DFT-PBE gives the (112̄0) face of Ga₃P₂As in P3m1, No. 156 (5.8 Å film) a calculated Eg^dir of 0.612 eV.
DFT-PBE predicts that Ca₆SiCO₂ in Fm3̄m, No. 225 has a shear modulus (VRH average) of 50.77 GPa, a Young's modulus (Voigt–Reuss–Hill average) of 119.7 GPa, a highest zone-center phonon frequency of the computed cell of 410.0 cm-1, a VRH Poisson's ratio of 0.179, a polycrystalline P-wave velocity of 7.042 km s⁻¹ and a S-wave velocity of the polycrystalline material of 4.405 km s⁻¹.
DFT-PBE gives the (100) surface of Sr2HfTiO6 in I4/m (5.7 Å film) a mean nearest-neighbour (NN) spacing of 2.027 Å, a geometric slab thickness excluding atomic radii of 4.783 Å and a minimum nearest-neighbour distance of 1.772 Å.
DFT (LDA) gives hafnium zirconium niobium nitride (HfZrNbN₃) in P3m1, No. 156 a near-Fermi-level density of states (DOS, window half-width ≈ 0.2 eV) of 0.339 states/eV per atom.
DFT-PBEsol gives In₄Ga₂As₃P₃ in P1, No. 1 (remark: doubtful: it relaxed to a cell whose proportions differ from the given one's by over 8%) a ΔEf of -0.2 eV/atom.
PBEsol0 predicts that a Zr-for-Ce substitution in cubic CeO₂ (1 in 8) has a calculated maximum gap around the Fermi energy of 4.113 eV and a calculated highest occupied to lowest unoccupied eigenvalue gap of 4.113 eV. In the lab, undoped CeO2 (Fm-3m) shows a band gap of 3.2 eV (approximate value).
DFT-HSE06 predicts that the (001) surface of KF in Fm-3m (21.3 Å film) has a CBM depth below vacuum of 0.8 eV.
HSEsol gives a neutral Te-site vacancy (site 2 of 5) in BiSb₃SeTe₅ in Cm, No. 8 (30-atom cell) a calculated maximum gap around the Fermi energy of 0.296 eV.
r2SCAN+D3(BJ) gives an isolated sheet of platinum thallium bismuth iodide (Pt₄Tl₂Bi₃I₃) in Cm, No. 8 (2 layers) (remark: doubtful) a CBM depth below vacuum of 3.8 eV.
DFT-r2SCAN predicts that a neutral Sn-site vacancy in A15 Nb₃Sn in Pm3̄n, No. 223 (32-atom cell, Sn-rich) has a formation energy E_f of 4.7 eV.
WC gives cesium potassium thallium oxide (CsKTl₂O₂) in P1̄, No. 2 (remark: doubtful: it includes the strain energy of another functional's geometry) a ΔEf of -1.1 eV/atom.
DFT-PBEsol gives hcp Ru a near-Fermi-level density of states (DOS, window half-width ≈ 0.2 eV) of 0.791 states/eV per atom and a Fermi velocity averaged over the Fermi surface of 6.595 10⁵ m/s.
DFT-PBEsol gives the (010) face of GeSi₄C in Imm2, No. 44 (3.6 Å film) a mean nearest-neighbour (NN) spacing of 2.075 Å, a geometric slab thickness excluding atomic radii of 5.218 Å and a minimum nearest-neighbour distance of 1.806 Å.
rev-vdW-DF2 gives an isolated sheet of barium lead tin fluoride (BaPbSn₂F₈) in C2/m, No. 12 (2 layers) a CBM depth below vacuum of 2.2 eV.
revTPSS gives the (001) face of SnOS in P2₁3, No. 198 (11.5 Å film) a CBM depth below vacuum of 5.1 eV.
DFT-PBEsol predicts that zirconium titanium carbide (Zr₃TiC₄) in Pm3̄m, No. 221 has a near-Fermi-level density of states (DOS, window half-width ≈ 0.4 eV) of 0.163 states/eV per atom.
DFT-PBE gives a Cd-for-Ga substitution in GaAlB₂N₄ in P3m1, No. 156 (1 in 4) (remark: doubtful) a calculated maximum gap around the Fermi energy of 2.823 eV.
PET-OMat-S (machine-learned potential) predicts that Ga3Al3AsSb5 in Cm has a ΔEf of -0.2 eV/atom.
DFT-PBEsol gives a B-for-Si substitution (site 4 of 6) in SiGe in P3m1, No. 156 (1 in 18) a calculated highest occupied to lowest unoccupied eigenvalue gap of 0.000 eV.
MACE-MPA-0 (machine-learned potential) predicts that Si₃C₅ in P3m1, No. 156 has a volume of 9 Å3/atom.
HSE06+D4 predicts that the (101) surface of ZnGa2S4 in I-42m (18.6 Å film) has a calculated Eg^dir of 3.032 eV.
PW91 predicts that the (112̄0) face of tantalum niobium carbide (TaNbC₂) in P6̄m2, No. 187 (4.5 Å film) has a near-Fermi-level density of states (DOS, window half-width ≈ 0.2 eV) of 0.640 states/eV per atom.
PBE+D3(BJ) gives the (110) face of potassium sodium selenide (KNaSe) in F4̄3m, No. 216 (12.9 Å film) a calculated Eg^dir of 2.071 eV.
DFT (LDA) predicts that the (100) face of titanium zinc telluride (TiZnTe₄) in P2/m, No. 10 (5.9 Å film) has an E_vac − EF of 5.4 eV.
HSE06@PBE predicts that an isolated sheet of gallium telluride (GaTe) in R3m, No. 160 (3 layers) has a calculated Eg^dir of 1.577 eV. As measured, GaTe (P63/mmc) has a smallest direct gap of 1.45 eV (film, optical transmission).
WC predicts that the (100) surface of Zn4Se2TeS in I-42m (8.5 Å film) has a valence band maximum below the vacuum level of 4.6 eV.
PET-OMat-S (machine-learned potential) predicts that PbSi2Ge3 in Cm has a B0 of 53 GPa.
r2SCAN+D3(BJ) gives Cd₂TeS in P4̄m2, No. 115 a hole effective mass (harmonic mean over directions) of 0.249 m_0, a shear modulus (VRH average) of 14.54 GPa, a Young's modulus (Voigt–Reuss–Hill average) of 39.84 GPa, a VRH Poisson's ratio of 0.370, a polycrystalline P-wave velocity of 3.615 km s⁻¹ and a S-wave velocity of the polycrystalline material of 1.643 km s⁻¹.
SevenNet-l3i5+D3(BJ) (machine-learned potential) gives a sheet of As2Se3 in P21/c (1 layer) a ΔEf of 0.0 eV/atom.
DFT-PBE predicts that the (101) surface of rutile MgF2 in P42/mnm (10.3 Å film) has a valence band maximum below the vacuum level of 8.4 eV.
WC gives the (112̄0) face of chromium platinum telluride (CrPtTe₂) in P3̄m1, No. 164 (8.3 Å film) (remark: doubtful) a spin polarisation near the Fermi level of 7.02 %.
RPBE gives Pb substituting for Bi in ZrCoBi in F-43m (1 in 8) a calculated maximum gap around the Fermi energy of 0.965 eV and a calculated highest occupied to lowest unoccupied eigenvalue gap of 0.000 eV.